DFT results

Ca4BiAs (space group I4mm), at 1.5 GPa by PET-OMAD-S (machine-learned potential) → lowest optical phonon at the zone centre (negative if imaginary) 71.34 cm⁻¹
lanthanum manganese aluminum carbide La3Mn3Al2C2 (space group P-4m2), pressure: 4 GPa by r²SCAN → density of states within about 0.2 eV of the Fermi level 0.580 states/eV per atom, spin polarisation near the Fermi level -12.48 %, largest spin moment on one atom 3.742 μB
sodium niobium oxide NaNbO2 (space group P63/mmc) by MACE-MPA-0 (machine-learned potential) → volume 11.3 Å³/atom [experiment: volume 11.01 Å³/atom (diffraction)]
barium strontium lead oxide Ba2SrPbO (space group P4/mmm), under biaxial strain of +2.4% in the (001) plane by PBEsol → volume 31.7 Å³/atom
zinc hafnium oxide ZnHfO3 (space group R3c) by TPSS → electron effective mass 0.38 m_e
ordered GeTe0.75Se0.25 (space group R3m) by r²SCAN → bulk modulus 32 GPa
Os (space group P63/mmc) by PBE → density of states within about 0.2 eV of the Fermi level 0.590 states/eV per atom, mean Fermi velocity 7.996 10⁵ m/s
cubic perovskite LaAlO3, pressure: 9 GPa by r2SCAN+D3(BJ) → computed smallest direct gap 4.164 eV [experiment: LaAlO3 (R-3c) at ambient pressure: band gap 5.6 eV (single crystal, optical measurement)]
Nb-Au compound Nb3Au (space group Pm-3n), same cell size and shape as Nb3Ir by PBEsol → computed band gap 0.00 eV [experiment: unstrained Nb3Au (Pm-3n): band gap 0 eV (a metal, no gap)]
gallium aluminum phosphide Ga2AlP3 (space group P3m1) by PBE0@PBE → computed smallest direct gap 3.326 eV
SnSSe (space group Cm) by PBE0 (remark: doubtful: it includes the strain energy of another functional's geometry) → energy relative to the Cm order with 50% unlike pairs 5.053 meV/atom
ordered Na0.75Li0.25Cl (space group P-43m) by PBEsol → bulk modulus 19 GPa
ZnSiN2 (space group R-3m) by PBEsol → volume 8.6 Å³/atom
sodium manganese iron oxide Na2MnFeO3 (space group P212121) by PBE+U → volume 14.0 Å³/atom
ordered SnS1.5Te0.5 (space group P3m1), under biaxial strain of +1.2% in the (0001) plane by rev-vdW-DF2 → density of states within about 0.4 eV of the Fermi level 0.252 states/eV per atom
HfZr2GeO8 (space group C222) by PBEsol → formation energy -3.06 eV/atom
potassium manganese oxide K3Mn6O13 (space group C2/m) by r²SCAN → largest spin moment on one atom 3.160 μB
niobium chromium carbide NbCrC (space group P3m1), same cell size and shape as NbVC by PBE → computed band gap 0.00 eV
Ge5Si3 (space group Pmm2) by r²SCAN → computed band gap 0.73 eV
filled skutterudite LaRu4P12 by PBEsol → lattice constant a 8.037 Å, density 5.853 g/cm³, mean distance to the nearest neighbour 2.350 Å, shortest distance from P to its first shell of neighbours 2.289 Å, longest distance from P to its first shell of neighbours 2.344 Å [experiment: a = 8.056 Å (filled skutterudite, Sn flux grown)]
tungsten nitride WN2 (space group P63/mmc) by PET-OMAD-S (machine-learned potential) → elastic constant C44 220.8 GPa, Poisson's ratio (Hill average) 0.246, longitudinal speed of sound in a polycrystal 7.190 km/s, transverse speed of sound in a polycrystal 4.173 km/s, elastic Debye temperature 652.7 K
ordered MgGe0.5Si0.5O3 (space group R3), under biaxial strain of -0.5% in the (0001) plane by PBEsol → hole mass (harmonic mean over directions) 2.039 m_e, energy relative to the unstrained cell 0.766 meV/atom, mean in-plane stress, positive in tension -2.437 GPa
cubic ScN, sheared by +0.75% between the [001] and [110] axes by PBE → mean distance to the nearest neighbour 2.259 Å, shortest distance from N to its first shell of neighbours 2.259 Å, longest distance from N to its first shell of neighbours 2.259 Å
Ti-W-Al compound Ti3W2Al11 (space group P4mm) by PBEsol (remark: doubtful: the average over energy may be far from the value at the Fermi level itself, and can even change the other way) → density of states within about 0.4 eV of the Fermi level 0.413 states/eV per atom
In2NP (space group R3m) by PBE → volume 21.0 Å³/atom
tantalum niobium sulfide Ta2Nb4S15 (space group Cm) by HSE06@PBE → computed band gap 1.14 eV
cobalt nickel silicide CoNiSi (space group F-43m) by LDA (remark: doubtful) → volume 12.0 Å³/atom
ordered Cd0.25Hg0.25Zn0.5S (space group Cm), under biaxial strain of -1% in the (100) plane by AM05 → volume 22.2 Å³/atom
InGa2N3 (space group I-4m2), +1% biaxial strain in the (001) plane by GW (G0W0 from PBE) → computed smallest direct gap 1.373 eV
HfSSe (space group P3m1) by PBE+D3(BJ) → elastic constant C33 44.41 GPa, elastic constant C44 12.63 GPa
α-quartz SiO2, under biaxial strain of +2.4% in the (0001) plane by PBEsol (remark: doubtful) → hole mass (harmonic mean over directions) 3.479 m_e
ordered Cd0.2Mg0.8S0.8Te0.2 (space group R3m) by PBE → volume 25.5 Å³/atom